Simulation summary

crystal; space group; case; method; remark; volume [Å3/atom]; observed
Ti2W5 intermetallic; #69; -0.75% uniaxial strain along [001]; PBEsol; -; 16; -
MnAu2 intermetallic; #139; +2.4% biaxial strain in the (001) plane; PET-OMat-S (machine-learned potential); -; 17; -
titanium oxide TiO2; #181; -; Buckingham (force field); -; 21; TiO2 (P42/mnm): volume 10.41 Å³/atom (diffraction)
palladium nickel germanide PdNiGe2; #31; -; PET-OMat-S (machine-learned potential); -; 15; -
Hg3SSeTe; P3m1; -; Stillinger-Weber (force field); -; 29; -
MnFeGa4O8; F-43m; -1.2% uniaxial strain along [110]; PET-OMat-S (machine-learned potential); not the ground state; 11; -
lead zirconium hafnium oxide Pb2ZrHfO6; #99; -; SevenNet-0 (machine-learned potential); -; 15; -
tantalum indium carbide Ta2InC; #194; -; PBE; -; 16; -
TaWN2; P3m1; +2% biaxial strain in the (11-20) plane; PBE; -; 13; -
gallium scandium nitride GaSc4N5; #87; -; optB88-vdW; -; 11; -
palladium silicide PdSi; #216; at 12 GPa; PET-OMat-S (machine-learned potential); -; 18; PdSi (Pnma) at ambient pressure: volume 14.51 Å³/atom (diffraction)
Al4As3Sb; #8; +4.5% biaxial strain in the (010) plane; PBEsol; -; 26; -